DFT results

* Li4AgBr5 [R3m]: DFT (r2SCAN) computed band-gap energy 3.0 eV
* Bi2Te3-type indium sesquitelluride [R-3m], uniaxial [0001] strain of -2.4%: HSE06+D3(BJ) computed band-gap energy 0.0 eV; vs lab value: unstrained In2Te3 (α, F-43m): band gap 1.1 eV (298 K)
* Ni2CuAl3 [P-3m1]: hybrid DFT (HSE06) computed band-gap energy 0.0 eV
* MgHgC4N4S4 [I-4]: r2SCAN+SOC computed band-gap energy 2.9 eV
* WCo2Ni [P4/mmm], keeping the TiCo2Ni lattice: PBEsol+DMFT computed band-gap energy 0.0 eV
* Cu2ZnGeTe4 [I-4], uniaxial [100] strain of -2%: HISS+SOC computed band-gap energy 0.7 eV
* AlB4N3P2 [R3m], (0001) biaxial strain, ε = -2%: hybrid DFT (HSE06) computed band-gap energy 0.9 eV
* Na2LaBiS4 [P2/m], uniaxial [100] strain of +1.5%: DD-r2SCANH computed band-gap energy 3.0 eV
* zinc telluride [F-43m], +3% shear, axes [110] and [001]: evGW0@r2SCAN computed band-gap energy 2.4 eV; vs lab value: unstrained ZnTe (F-43m): band gap 2.26 eV (bulk)
* Sr2Lu2Cu2Se3S3 [Cm]: hybrid DFT (HSE06) computed band-gap energy 2.1 eV
* Mg4CdZnO6 [P-3m1], uniaxial [0001] strain of -2.4%: M06-HF computed band-gap energy 11.8 eV
* In4B2As3Sb3 [P3m1], keeping the Ga4B2As3Sb3 lattice: DFT (LDA) computed band-gap energy 0.0 eV
* Mg2ZnO3 [P-6m2], (0001) biaxial strain, ε = +2%: M06 computed band-gap energy 4.2 eV
* fcc palladium, +1.5% (111) biaxial strain, out-of-plane dimension fixed: DFT-PBEsol computed band-gap energy 0.0 eV; vs lab value: unstrained Pd (Fm-3m): band gap 0 eV (a metal, no gap)
* TiVW2N4 [Pmm2]: DFT (LDA) computed band-gap energy 0.0 eV
* Sc4InN2S [P-6m2], keeping the Sc4InC2S lattice: HISS computed band-gap energy 0.0 eV
* alpha-anhydrous cadmium sulfate, P = 2 GPa: DFT-PBEsol computed band-gap energy 3.3 eV
* BaTiMnP2O [Pmmm], on the lattice of BaTiMnAs2O: BEEF-vdW computed band-gap energy 0.0 eV
* MgZnO2 [P4/nmm], -3% (001) biaxial strain, out-of-plane dimension fixed: PBEsol+U computed band-gap energy 2.8 eV; vs lab value: Mg0.5Zn0.5O (alloy): band gap 4.5 eV (film, metastable solid solution)
* Cu2SiS3 [Cmc21]: PBE0-1/3 computed band-gap energy 3.9 eV; vs lab value: Cu2SiS3 (phase not stated): band gap 2.56 eV
* HgZnS2 [I-42d], P = 4.5 GPa: HISS computed band-gap energy 2.3 eV
* Mg4ZnS3Se2 [R3m], (0001) biaxial strain, ε = -1%: optPBE-vdW computed band-gap energy 2.1 eV
* Cu2GeS3 [Imm2], -1.2% uniaxial strain along [001]: DFT-PBEsol computed band-gap energy 0.0 eV; vs lab value: unstrained Cu2GeS3 (Cc): band gap 1.59 eV (exciton photoluminescence)
* Zr2As [I4/mmm], P = 8 GPa: r2SCAN+rVV10 computed band-gap energy 0.0 eV
* PtAgCu [I4mm], keeping the AuAgCu lattice: r2SCAN+SOC computed band-gap energy 0.0 eV
* HfZnIn2 [P4/mmm]: hybrid DFT (HSE06) computed band-gap energy 0.0 eV
* CdSnAsSb [I2_12_12_1]: TM computed band-gap energy 0.0 eV
* Cd2ZnTe3 [P3m1], (0001) biaxial strain, ε = +0.5%: hybrid DFT (HSE06) computed band-gap energy 1.5 eV
* Sr3Bi2O4Te2 [R-3m]: HSE06+D3(BJ) computed band-gap energy 1.3 eV
* Cu5Ga [Cmmm], (001) biaxial strain, ε = -1%: r2SCAN+D3(BJ)-ATM computed band-gap energy 0.0 eV
* Ga5P3Sb2 [R3m], keeping the In5P3Sb2 lattice: v2-sregTM computed band-gap energy 0.0 eV
* stannite MgCu2SnS4: TPSSh computed band-gap energy 1.1 eV; vs lab value: band gap 1.6 eV